Computed values

Q: What does DFT (PBEsol) give for the (1 1 5) facet of Zr-Ag-Ga compound Zr$_{7}$AgGa$_{2}$ (P4/mmm)?
A: The specific surface energy is 1.80 J m⁻².

Q: What does r2SCAN+rVV10 give for GaAl6Sb7 (P63)?
A: The bulk modulus B is 57 GPa.

Task: estimate the hybrid DFT (HSE06) result for ZnP$_{2}$ (zinc diphosphide) (P2$_{1}$/c).
Answer: calculated smallest direct gap 1.55 eV
Measurements on ZnP2 (P41212) find a smallest direct gap of 2.46 eV (optical spectra).

Q: What does r2SCAN+U give for the (112) surface of Cu3Ge2Nb2O12 (C2/m) (remark: perhaps lowered by a distortion)?
A: The specific surface energy is 1.33 J m⁻².

Q: What does SCAN give for potassium titanium oxide (K$_{2}$Ti$_{5}$O$_{10}$) (Cmcm)?
A: The formation enthalpy is -3.10 eV per atom.

Task: estimate the r2SCAN+rVV10 result for MgNiIn4Al4F30 (P-1) (no spin).
Answer: calculated bandgap 2.08 eV

Task: estimate the r2SCAN+rVV10 result for the (1 1 1) facet of CsRbCd$_{2}$BrCl$_{5}$ (Pmc2$_{1}$).
Answer: specific surface energy 0.35 J m⁻²

Q: What does DFT (r2SCAN) give for HgAl8B14 (P-6m2)?
A: The ρ is 4.36 g/cm3, the signed distance to the hull of all other phases (positive above) is 52 meV per atom, the atomization energy per atom is 5.04 eV per atom and the density of states at the Fermi level is 0.14 per eV per atom.

Q: What does DFT (r2SCAN) give for InGaTeSe (Pnma)?
A: The net spin moment is 0.00 μ_B/atom.

Task: estimate the DFT (r2SCAN) result for La3Pd3Sn2 (Cmcm).
Answer: calculated bandgap 0.00 eV

Task: estimate the DFT (r2SCAN) result for titanium mercury nitride (Ti$_{2}$HgN) (Cmcm).
Answer: net spin moment 0.00 μ_B/atom

Task: estimate the r2SCAN+rVV10 result for SrCaNCl (P2$_{1}$/m).
Answer: ρ 3.56 g/cm3, signed distance to the hull of all other phases (positive above) 12 meV per atom and atomization energy per atom 4.38 eV per atom